PET-MAD-S 1.6 (machine-learned potential) run on PtInSn [F-43m, cubic], ε_[001] = +2.4%, uniaxial finished: cell volume per atom = 22.2 Å³ per atom
LDA run on Pt3LiPd [Cm, monoclinic] (remark: doubtful) finished: density of electronic states g(E) within roughly 0.4 eV on either side of the Fermi level = 1.044 states/eV per atom
rev-vdW-DF2 run on 2H-tungsten telluride [P63/mmc, hexagonal] (remark: without LO-TO splitting) finished: ω_max(Γ) = 235 cm-1
GW (G0W0 from PBE) run on ordered W0.5Mo0.5Se2 [P-6m2, hexagonal] finished: theoretical energy gap = 1.17 eV [experimental value: W0.5Mo0.5Se2 (monolayer, P63/mmc): optical gap = 1.65 eV (monolayer, 12 K, photoluminescence)]
r2SCAN run on ordered Sn0.5Si0.5C [P3m1, trigonal] (remark: doubtful: it includes the strain energy of another functional's geometry) finished: heat of formation = 0.36 eV per atom
PBEsol run on Pt2Pb7Sn [Cm, monoclinic], ε_biax = +0.5% in the (001) plane finished: lattice parameter a = 9.455 angstrom, b-axis lattice constant = 9.439 angstrom, c = 5.948 angstrom, theoretical density = 12.26 g/cm3, mean nearest-neighbour (NN) spacing = 2.866 angstrom, minimum first-shell coordination distance d_min of Pt = 2.751 angstrom
RPBE run on hafnium orthosilicate [I-4m2, tetragonal], ε_biax = -1.5% in the (001) plane finished: cell volume per atom = 11.6 Å³ per atom [experimental value: unstrained HfSiO4 (I41/amd): volume = 10.73 Å³/atom (diffraction)]
PBE run on Mo5Ge3 [I4/mcm, tetragonal], ε_biax = +0.8% in the (001) plane finished: density of electronic states g(E) within roughly 0.4 eV on either side of the Fermi level = 0.680 states/eV per atom, strain-induced change in total energy = 2.572 meV atom⁻¹, mean in-plane stress (negative in compression) = 3.230 GPa
PBEsol run on Cu2WO4 [Fd-3m, cubic] finished: direction-averaged hole mass m_h (harmonic mean) = 2.495 mₑ
PBEsol run on Al3Pt2 [R-3m, rhombohedral], lattice fixed to that of Al3Ni2 (remark: doubtful) finished: density of electronic states g(E) within roughly 0.2 eV on either side of the Fermi level = 0.438 states/eV per atom
PBEsol run on GaAl2As3 [Imm2, orthorhombic] finished: lowest optical-branch frequency at the BZ center (negative for an imaginary mode) = 80.13 cm-1, average ε_∞ = 10.74, isotropically averaged refractive index n(λ → ∞) = 3.278
PBEsol run on Sr2TiMoO6 [I4/m] finished: lattice parameter a = 5.543 angstrom, c = 7.843 angstrom, theoretical density = 5.720 g/cm3, mean nearest-neighbour (NN) spacing = 2.114 angstrom, minimum first-shell coordination distance d_min of Mo = 1.962 angstrom, longest Mo–neighbour distance in the first coordination sphere = 1.962 angstrom
PBE+U run on BaGd2PbO5 [P4/mbm] finished: cell volume per atom = 16.8 Å³ per atom
AM05 run on Ga2PCl [R-3m, rhombohedral] finished: density of electronic states g(E) within roughly 0.2 eV on either side of the Fermi level = 0.335 states/eV per atom
HSE06 run on indium monosulfide, two-dimensional crystal, uniaxial ε = +2.4% along the shortest lattice translation finished: theoretical lowest direct bandgap = 2.788 eV
optB88-vdW run on Mg3STe2 [P-3m1, trigonal] finished: direction-averaged hole mass m_h (harmonic mean) = 0.345 mₑ
PBE run on ordered Cd0.4Zn0.6S0.8Se0.2 [R3m, rhombohedral], ε_biax = -1.2% in the (0001) plane finished: cell volume per atom = 22.8 Å³ per atom
LDA run on NbMoSe3Te [P3m1, trigonal], ε_biax = +0.8% in the (0001) plane finished: density of electronic states g(E) within roughly 0.2 eV on either side of the Fermi level = 0.625 states/eV per atom, strain-induced change in total energy = 1.394 meV atom⁻¹, mean in-plane stress (negative in compression) = 1.455 GPa
HSE06@PBE run on SnPbSSe, two-dimensional crystal finished: theoretical energy gap = 1.17 eV
MACE-MPA-0 (machine-learned potential) run on magnesium metatitanate [Cm, monoclinic] (remark: without LO-TO splitting) finished: ω_max(Γ) = 780 cm-1 [experimental value: MgTiO3 (R-3): highest zone-centre phonon = 714 cm⁻¹ (powder, 293 K, Raman spectroscopy)]
LDA run on InB7P8 [Imm2, orthorhombic] (remark: doubtful: it includes the strain energy of another functional's geometry) finished: heat of formation = 0.34 eV per atom
GFN1-xTB (tight binding) run on ordered Si0.5Ge0.5 [Pmma, orthorhombic], ε_biax = +1% in the (010) plane finished: lowest optical-branch frequency at the BZ center (negative for an imaginary mode) = 86.66 cm-1
PBE run on GeBiSbTe4 [I-4m2, tetragonal] (remark: doubtful: it includes the strain energy of another functional's geometry) finished: heat of formation = -0.02 eV per atom
PBEsol run on TaRuCoNi [F-43m, cubic] finished: theoretical density = 12.64 g/cm3, mean nearest-neighbour (NN) spacing = 2.574 angstrom, lattice parameter a = 5.943 angstrom, average distance from the Ta site to its 8 nearest neighbors = 2.574 angstrom